Simulation summary

tetragonal TiPtO4 (I41md) was studied in vdW-DF2 (remark: doubtful: it includes the strain energy of another functional's geometry), where its formation energy equals -1.98 eV/atom.
Within HISS, the (101) surface of Ta5Mn4Fe (P4/mmm) (8.9 Å film) is found to have a net magnetic moment of 0.65 μB/atom.
a (11-20)-oriented trigonal SrNiTeO6 surface (P312) (film thickness 5.0 Å) was studied in SCAN+rVV10, where its largest spin moment on one atom equals 0.937 μB.
a (100)-oriented tetragonal WMo2O6 surface (P42/mnm) (film thickness 9.8 Å) was studied in GAM, where its work function equals 6.02 eV.
Ta16AgAu (C2/m) was studied in BEEF-vdW, where its density of states within about 0.4 eV of the Fermi level equals 0.881 states/eV per atom.
Within r2SCAN, a neutral Mg monovacancy in orthorhombic Mg2Ir2Al (Immm) (calculated in a cell of 30 atoms) is found to have a mean outward shift of the defect site's first shell of neighbours of -0.027 Å and a largest shift of a host atom of 0.186 Å.
Within HSE06, Sr2AuAsO6 (C2/m) is found to have a volume of 13.2 Å³/atom.
The (110) surface of TaVW4 (P4/mmm) (8.9 Å film) was studied in r2SCAN+SOC, where its density of states within about 0.2 eV of the Fermi level equals 0.674 states/eV per atom.
Within r2SCAN, a sheet of orthorhombic NaCN4H3O (Pmma) (number of layers: 1) is found to have an electron affinity of 1.19 eV.
Within LDA, a (010)-oriented triclinic InSb2Se surface (P-1) (film thickness 20.9 Å) is found to have an ionization energy of 4.97 eV.
The (11-20) surface of Al2PAs (R-3m) (7.2 Å film) was studied in HSE06, where its electron affinity equals 4.71 eV.
A (100) film of Au3CuIn (~8 Å thick, indexed on the ordered crystal's axes, outermost In replaced by Ag) was studied in HSE06 (remark: doubtful), where its density of states within about 0.2 eV of the Fermi level equals 0.269 states/eV per atom.
Within HSE06, Cr at the In position in hexagonal InGaO3 (substituted fraction x = 1/6) (remark: doubtful: it includes the strain energy of another functional's geometry) is found to have a substitution energy of -1.49 eV.
A neutral Pb-on-Zr antisite defect (7-fold site) in hexagonal Zr5Pb3As (P63/mcm) (supercell size: 36 atoms, reference: pure elements) was studied in SevenNet-0 (machine-learned potential), where its formation energy equals 2.37 eV.
Within PBEsol, a (110) film of MnFeAl2 (roughly 8 Å in thickness, outermost Fe sites occupied by Cr) is found to have a density of states within about 0.2 eV of the Fermi level of 0.754 states/eV per atom, a spin polarisation near the Fermi level of 23.59 % and a largest spin moment on one atom of 2.650 μB.
Within PBEsol, monoclinic Al4NAs3 (C2) is found to have a lattice constant a of 7.620 Å, a lattice constant b of 10.64 Å and a lattice constant c of 3.764 Å.
Within MACE-MPA-0 (machine-learned potential), a neutral Ca monovacancy in rhombohedral CaSiF6 (R-3) (supercell size: 32 atoms, reference: pure elements) is found to have a formation energy of 12.47 eV.
Sr3Mg2Al4 (C2/m) was studied in PBEsol, where its lowest optical phonon at the zone centre (negative if imaginary) equals 35.10 cm⁻¹.
Fe substituting for Ge in alpha-GeTe (R3m) (3.7% Fe) was studied in HSE06 (remark: doubtful: the k-points may have missed a band edge, or a crossing of bands), where its calculated widest gap near the Fermi level equals 1.165 eV and its calculated gap between filled and empty levels equals 1.165 eV. When undoped GeTe (distorted rock salt, R3m) is measured, the band gap is 0.6 eV.
monoclinic NbCr2Mn3Ru6 (C2/m) was studied in LDA (remark: doubtful: it includes the strain energy of another functional's geometry), where its energy of mixing from NbMnRu2 and CrMnRu2 in the P4/mmm structure equals 17.37 meV/atom.
C at the N position (next to 6 Hf) in triclinic Hf4ZrTiN6 (P-1) (substituted fraction x = 1/12) was studied in PBEsol, where its density of states within about 0.4 eV of the Fermi level equals 0.323 states/eV per atom.
Fr5BrClI3 (Cm) was studied in r2SCAN, where its volume equals 56.4 Å³/atom.
A (10-10) film of CoPd (about 9 Å thick ({211} on the underlying cubic axes), with Ir for the outermost Pd) was studied in PBEsol, where its mean distance to the nearest neighbour equals 2.465 Å, its height between the outermost atoms equals 8.153 Å and its distance from a replaced site to the nearest atom of the rest of the film equals 2.477 Å.
Within HSE06, Te at the P position in monoclinic Zn2Si2PAs3 (C2) (substituted fraction x = 1/4) is found to have a calculated gap between filled and empty levels of 0.000 eV.
Within MS1, a neutral Ba self-interstitial in tetragonal BaHAt (P4/nmm) (supercell size: 24 atoms, reference: pure elements) is found to have a formation energy of 4.13 eV.
Within r2SCAN, a neutral Y-on-In antisite in Y2ScInO (P4/mmm) (30-atom cell) is found to have a mean outward shift of the defect site's first shell of neighbours of 0.026 Å and a largest shift of a host atom of 0.068 Å.
Cd at the Mg position in trigonal SrMgAl4 (P-3m1) (substituted fraction x = 1/9) was studied in PBEsol (remark: doubtful), where its density of states within about 0.4 eV of the Fermi level equals 0.491 states/eV per atom.
Within r2SCAN+SOC, a neutral vanadium monovacancy (site 3 of 5) in orthorhombic V12Al3Ge (Pmmm) (supercell size: 32 atoms, reference: pure elements) is found to have a formation energy of 2.63 eV.
Within r2SCAN, a (010)-oriented monoclinic LiTlZnSe2 surface (C2/m) (film thickness 8.3 Å) is found to have a surface energy of 0.35 J/m2.
rhombohedral Zn5S2SeTe2 (R3m) was studied in Stillinger-Weber (force field), where its elastic constant C44 equals 27.28 GPa, its Poisson's ratio (Hill average) equals 0.335, its longitudinal speed of sound in a polycrystal equals 5.324 km/s, its transverse speed of sound in a polycrystal equals 2.652 km/s and its elastic Debye temperature equals 307.4 K.
Within EV93, monoclinic Rb4Mg2IClBr6 (C2/m) is found to have a mean electron effective mass of 0.43 m_e.
As at the Se position (site 4 of 4) in rhombohedral Cd3Zn5Se4Te4 (R3m) (substituted fraction x = 1/12) was studied in r2SCAN, where its calculated gap between filled and empty levels equals 0.000 eV.